compound, space group, case, method, remark, volume [Å³ per atom], observed
frankdicksonite (BaF2), -, -, PBE+D3(BJ)+SOC, -, 19.5, volume 19.86 Å³/atom (diffraction)
LaAgSb2, P4/nmm, -, LDA, -, 24.8, -
CsCl-type BrCs, #221, -, AM05, -, 40.0, -
CaSn, #63, -, BLYP, -, 32.2, -
cubic O3Re, -, biaxially strained by +1.2% in the (001) plane, GGA-PBEsol, -, 13.4, unstrained O3Re (Pm-3m): volume 13.02 Å³/atom (diffraction)
Rb, Im-3m, +1.6% biaxial strain in the (001) plane, SevenNet-0 (machine-learned potential), doubtful: the cell may not be fully relaxed, 103.5, "unstrained Rb (Im-3m): volume 88.23 Å³/atom (77 K, diffraction)"
SiTaW, #156, -, vdW-DF-cx, -, 16.5, -
Al2GaPSb2, #8, -, LDA, -, 25.1, -
ordered Mg2Sn0.5Ge0.5, #123, -, SCAN, -, 23.5, -
B1 BeO, -, -, PET-OMAD-S (machine-learned potential), -, 5.9, BeO (P63mc): volume 6.90 Å³/atom (diffraction)
AlGaInN3, #156, biaxially strained by -0.8% in the (0001) plane, PET-MAD-S 1.6+D3(BJ) (machine-learned potential), -, 12.1, -
SSn, #131, -, PET-MAD-S 1.6 (machine-learned potential), -, 26.4, SSn (Pnma): volume 24.19 Å³/atom (diffraction)
Mg3Sb2, C2/m, -, optB88-vdW, -, 26.9, Mg3Sb2 (P-3m1): volume 26.18 Å³/atom (diffraction)
CaP2Zn2, #164, under 20 GPa, PET-MAD-S 1.6+D3(BJ) (machine-learned potential), -, 15.5, CaP2Zn2 (P-3m1) at ambient pressure: volume 19.31 Å³/atom (diffraction)
CsCl-type AlIr, -, -, GGA-PBEsol, -, 13.4, -
CaSb2Zn2, #164, under 1.5 GPa, GGA-PBEsol, -, 24.0, CaSb2Zn2 (P-3m1) at ambient pressure: volume 25.50 Å³/atom (diffraction)
A15 SnV3, #223, -, LDA, -, 14.3, volume 15.44 Å³/atom (diffraction)
wurtzite SZn, #186, biaxially strained by -1% in the (11-20) plane, GGA-PBEsol, -, 19.0, unstrained SZn (P63mc): volume 19.81 Å³/atom (diffraction)
Nb, #229, under 15 GPa, GGA-PBEsol, -, 16.3, Nb (Im-3m) at ambient pressure: volume 18.56 Å³/atom (diffraction)
delafossite AlCuO2, #166, biaxially strained by +0.5% in the (0001) plane, PBEsol+D3, -, 9.8, unstrained AlCuO2 (R-3m): volume 10.04 Å³/atom (diffraction)
ZrSiC2, R3m, at 10 GPa, r²SCAN, -, 12.6, -
AlB2-type B2Zr, -, -, r²SCAN, -, 10.3, volume 10.18 Å³/atom (diffraction)
antifluorite Rb2Te, Fm-3m, -3% uniaxial strain along [001], PET-OMAD-S (machine-learned potential), -, 49.4, -
W3Nb, Pm-3m, -, GGA-PBE, -, 17.0, -
PtS, #131, under 2.5 GPa, GFN1-xTB (tight binding), doubtful: it relaxed to a cell whose proportions differ from the given one's by over 8%, 18.2, PtS (P42/mmc) at ambient pressure: volume 18.36 Å³/atom (diffraction)
zinc blende CdS, -, -, LDA, -, 24.0, volume 24.81 Å³/atom (diffraction)
hexagonal La2O2S, -, biaxially strained by +1.6% in the (0001) plane, r²SCAN, -, 20.2, unstrained La2O2S (P-3m1): volume 19.70 Å³/atom (diffraction)
NbSiAs, P4/nmm, at 2 GPa, PET-OMat-S (machine-learned potential), -, 16.2, NbSiAs (P4/nmm) at ambient pressure: volume 16.04 Å³/atom (diffraction)
AgCuAl2, P2/m, -, LDA, -, 14.4, -
Mg2Sb2Sr, #164, biaxially strained by +1% in the (0001) plane, PET-OMat-S+D3(BJ) (machine-learned potential), -, 29.8, unstrained Mg2Sb2Sr (P-3m1): volume 29.96 Å³/atom (diffraction)
B1 NSc, -, biaxially strained by +1.5% in the (001) plane, GGA-PBEsol, -, 11.4, unstrained NSc (Fm-3m): volume 10.94 Å³/atom (diffraction)
CaGeLi2O4, #121, biaxially strained by +1.5% in the (001) plane, rigid-ion Morse (force field), -, 11.1, unstrained CaGeLi2O4 (I-42m): volume 10.89 Å³/atom (diffraction)